First-principles data

crystal	symmetry	measured	theory	volume [Å³/atom]
orthorhombic TmAu3	Pmmn, orthorhombic	volume = 18.83 Å³/atom (diffraction)	HSE06+D3	18.2